Simulation summary

formula & space group & case & functional & remark & Debye temperature (elastic) [K] & observed \\
\hline
N1 Sc1 & P6$_3$/mmc, #194 & initial structure: NiAs type & PET-OMAD-S (machine-learned potential) & - & 811.0 & N1 Sc1 (Fm-3m): Debye temperature = 721 K \\
HfZrN2 & P4/mmm & - & DFT (PBEsol) & - & 576.1 & - \\
ordered AlP$_{0.5}$As$_{0.5}$ & P3m1, #156 & - & DFT (PBEsol) & - & 434.9 & - \\
perovskite MgGeO$_3$ & - & - & DFT (PBEsol) & - & 747.1 & - \\
Hf1 Se2 & Pa$\bar{3}$, #205 & - & CHGNet 0.3.0+D3(BJ) (machine-learned potential) & - & 213.1 & - \\
Bi1 Li1 O3 & R3c, #161 & - & DFT (PBEsol) & - & 431.9 & - \\
BAl2N3 & P3m1 & - & DFT (PBEsol) & - & 931.2 & - \\
As1 Ga1 In2 Sb2 & Imm2, #44 & - & r2SCAN meta-GGA & doubtful & 233.7 & - \\
ordered NiAs$_{0.5}$Sb$_{0.5}$ & P$\bar{6}$m2, #187 & - & DFT (PBE) & - & 296.7 & - \\
Ge9Sn & R3m & - & GFN1-xTB (tight binding) & - & 273.5 & - \\
CGeSi10 & Cm & - & PET-OMat-S (machine-learned potential) & - & 571.1 & - \\
L11 PtAg & R$\bar{3}$m, #166 & - & EAM (force field) & - & 247.8 & - \\
Li1 P1 Se2 & P4/mmm, #123 & - & PET-OMat-S (machine-learned potential) & - & 320.1 & - \\
Si & Ia$\bar{3}$, #206 & - & r2SCAN meta-GGA & doubtful & 682.2 & Debye temperature = 517 K (polycrystal, calorimetric, low-temperature heat capacity) \\
As3 Ga2 In2 N1 & Pm, #6 & - & DFT (PBEsol) & doubtful & 287.4 & - \\
Ge1 O6 Sb2 & P$\bar{3}$1m, #162 & - & DFT (PBEsol) & - & 412.8 & - \\
ordered Mg$_{0.5}$Zn$_{0.5}$Te & P4/mmm, #123 & - & DFT (PBE) & - & 219.3 & - \\
As1 B1 In4 P4 & Imm2, #44 & - & MACE-MPA-0 (machine-learned potential) & - & 259.0 & - \\
Ca1 Hf2 O6 Sr1 & Pmm2, #25 & - & DFT (PBE) & - & 397.0 & - \\
Ga4AlAsPSb3 & Cm & - & PET-MAD-S 1.6+D3(BJ) (machine-learned potential) & - & 298.5 & - \\
Ga4AlP5 & Cm & - & GFN1-xTB (tight binding) & - & 396.7 & - \\
Ge1 Hf1 N2 & P4/mmm, #123 & - & revPBE & - & 423.0 & - \\
RuGa & Pm-3m & on the lattice of RuSi & DFT (PBEsol) & - & 501.2 & - \\
fcc Ni & - & - & r2SCAN meta-GGA & - & 511.1 & Debye temperature = 375 K (fcc, mean value) \\